First-principles data

Calculations on B₂NP [R3m] with HSE06@PBE yield a theoretical Eg of 1.03 eV. Calculations on a 2D slab of antimony oxysulfide with DFT (r2SCAN) yield a CBM depth below vacuum of 3.34 eV. With SevenNet-0 (machine-learned potential), we obtain for W₂MoSi₆ [Fmmm] an average volume per atom of 13.7 Å³ per atom. Calculations on GaAl4As3Sb2 [R3m] with DFT-PBE yield a formation energy of -0.31 eV per atom. Calculations on Mg₃ZnO₄ [Pm-3m] with HSEsol yield a theoretical largest energy gap near the Fermi level of 3.848 eV and a theoretical ε(lowest unoccupied) − ε(highest occupied) of 3.848 eV. Calculations on La₃Y₃Nb₂O₁₄ [C2] with DFT (r2SCAN) yield an average volume per atom of 14.0 Å³ per atom. With PET-OMAD-S (machine-learned potential), we obtain for a 2D slab of AlGa₅Te₃Se₃ an ω_max(Γ) of the simulation cell of 375.8 cm^-1. With DFT-PBEsol, we obtain for Al₄AsSb₃ [P-43m] a unit-cell parameter a of 6.047 angstrom, a theoretical density of 4.117 g/cc, a ⟨dNN⟩ of 2.567 angstrom and an average distance between Al and its 4 nearest neighbours of 2.620 angstrom. Calculations on Sb substituting for Se in MoSSe [P-6m2] (1 in 8) with DFT-PBE (remark: doubtful: it includes the strain energy of another functional's geometry) yield a ΔE_sub of 1.92 eV. When InP (F-43m) is measured, the volume is 25.03 Å³/atom (diffraction). Calculations on wurtzite indium phosphide [P6₃mc] with DFT-PBE yield an average volume per atom of 26.7 Å³ per atom. Calculations on the (110) surface of chalcopyrite CuInSe2 [I-42d] (8.2 Å film) with DFT-PBE (remark: doubtful: it includes the strain energy of another functional's geometry) yield a γ_surf of 0.40 J/m^2. Calculations on pyrite copper disulfide with DFT-PBEsol yield a D(E) averaged from about 0.4 eV below to about 0.4 eV above EF of 0.489 states/eV per atom.